DFT results

With r²SCAN, we obtain for Co1 Fe7 in Fm-3m (constrained to the CoCu7 lattice) a net moment of 2.65 μB/atom.
With SOGGA, we obtain for Ca3LaPd4 in P4/mmm an energy of formation of -0.58 eV/atom.
Calculations on Ag1 Al2 Li1 Se4 in I-42m with HSE yield a volume of 23.7 Å³/atom.
With LDA, we obtain for Sn1 Ti1 Zn1 in P63/mmc (remark: doubtful) a volume of 16.8 Å³/atom.
Calculations on Au1 Ba5 Zn4 in P4/mmm (+0.75% strain applied along the [100] axis) with GGA-PBEsol yield a density of states within about 0.2 eV of the Fermi level of 0.856 states/eV per atom, an energy relative to the unstrained cell of 0.234 meV/atom and a uniaxial stress, positive in tension of 0.245 GPa.
Calculations on C2 Ga1 Se1 Ti4 in P-6m2 with HSE yield an energy of formation of -1.05 eV/atom.
Calculations on Li3 Nb1 O4 in I4/mmm with GGA-PBEsol yield a bulk modulus of 116 GPa.
With GGA-PBEsol, we obtain for Pb4 S3 Se2 Sn4 Te3 in Pm a volume of 29.0 Å³/atom.
Calculations on C1 Se2 in P42/mnm (at 3 GPa) with optB86b-vdW (remark: doubtful) yield a hole mass (harmonic mean over directions) of 0.563 m_e.
With r²SCAN, we obtain for La3Tl in Pm-3m a volume of 32.6 Å³/atom. Experiment gives it a volume of 33.75 Å³/atom (diffraction).
Calculations on B3 F1 O9 Sr5 in Cm (constrained to the Ca5B3O9F lattice) with GGA-PBEsol yield a theoretical band gap of 4.42 eV.
With GGA-PBEsol, we obtain for Co3PdNi4 in C2/m (+1% biaxial strain in the (100) plane) a lattice constant a of 7.884 Å, a lattice constant b of 3.534 Å, a lattice constant c of 7.095 Å, a density of 9.725 g/cm³, a mean distance to the nearest neighbour of 2.433 Å and a shortest distance from Pd to its first shell of neighbours of 2.521 Å.
With r²SCAN+rVV10, we obtain for Cd3 Se1 Te5 Zn3 in P3m1 a hole mass (harmonic mean over directions) of 0.279 m_e.
Calculations on Au in Fm-3m (-0.75% (111) biaxial strain) with rSCAN yield a volume of 17.7 Å³/atom. Experimentally, unstrained Au (Fm-3m) has a volume of 16.96 Å³/atom (diffraction).
Calculations on Bi1 Fe1 O6 Sr1 Ti1 in R3 with r²SCAN (remark: not the ground state) yield a bulk modulus of 121 GPa.
With HSE, we obtain for Au1 Ca2 Mg1 N1 in P4/mmm (constrained to the Ca2MgZnN lattice) a bulk modulus of 56 GPa.
With r²SCAN, we obtain for Hf1 O8 Sn3 in P2 (at 3 GPa) a volume of 11.8 Å³/atom.
Calculations on Pb2 S2 Se1 Zn1 in Cmc21 (-1% (001) biaxial strain) with PET-OMAD-S (machine-learned potential) yield a volume of 27.5 Å³/atom.
With HSE, we obtain for In3Al2PSb4 in C2 (-1.5% biaxial strain in the (001) plane) a theoretical smallest direct gap of 1.262 eV, a hole mass (harmonic mean over directions) of 0.163 m_e, an energy relative to the unstrained cell of 4.155 meV/atom and a mean in-plane stress, positive in tension of -1.479 GPa.
With GGA-PBEsol, we obtain for Mo1 Ru5 Si4 in P4/mmm (remark: without LO-TO splitting) a top optical phonon of 465 cm-1.
Calculations on Al1 In3 N1 P3 in P3m1 with MACE-MPA-0 (machine-learned potential) yield an energy of formation of -0.18 eV/atom.
With HSE, we obtain for In4 Pt1 in Im-3m a lowest optical phonon at the zone centre (negative if imaginary) of -35.52 cm⁻¹.
Calculations on Ta3As4 in I4/mmm with MS-B86bl yield a theoretical band gap of 0.00 eV.
Calculations on Ag1 Ba1 Pb6 in P4/mmm with LDA yield a density of states within about 0.2 eV of the Fermi level of 0.375 states/eV per atom.
With SevenNet-0 (machine-learned potential), we obtain for Ag2BiF8 in C2/m (remark: doubtful: it includes the strain energy of another functional's geometry) an energy of formation of -1.50 eV/atom.
With PET-OMat-S (machine-learned potential), we obtain for Li2SnGeS4 in Cm a lowest optical phonon at the zone centre (negative if imaginary) of 64.30 cm⁻¹.
With HSE, we obtain for Ba1 Lu2 O6 Sr2 in I4/mmm (constrained to the BaSr2Sc2O6 lattice) a mean distance to the nearest neighbour of 2.165 Å and a mean distance from the Lu site to its 5 nearest neighbours of 2.082 Å.
With GGA-PBEsol, we obtain for Cd1 Ir2 Sc1 in Fm-3m a bulk modulus of 188 GPa.
Calculations on Au2 Cu3 Pd3 in Cmmm with WC yield a theoretical band gap of 0.00 eV.
With LAK, we obtain for Ge1 S1 Se1 in P63mc (remark: doubtful: it includes the strain energy of another functional's geometry) an energy of formation of -0.11 eV/atom.
Calculations on Cs2 O4 U1 in Cmmm with r²SCAN yield a lowest optical phonon at the zone centre (negative if imaginary) of 38.99 cm⁻¹, a mean electronic relative permittivity of 2.846 and a long-wavelength refractive index (mean over directions) of 1.687.
Calculations on In1 Mg2 Na1 Se4 in C2 with HSE (remark: doubtful: it includes the strain energy of another functional's geometry) yield an energy relative to the I-42m order of 12.43 meV/atom.